DFT results

According to DFT-HSE06, the (10-1) surface of K4Mo2O6S2·3H2O in C2/c (ending in half a plane of O over half a plane of H, half a plane of O, O, H, half a plane of H, MoO, H, half a plane of O and K, from the bulk band edges) has a VBM depth below vacuum of 7.92 eV.
According to DFT-r2SCAN, the (110) surface of ceria (CeO2) in Fm-3m (ending in half a plane of CeO2 over CeO2, from the bulk band edges) has a VBM depth below vacuum of 5.90 eV. Experimentally, CeO2 (Fm-3m) has an ionisation energy of 7.7 eV (film, (111) face, photoelectron spectroscopy).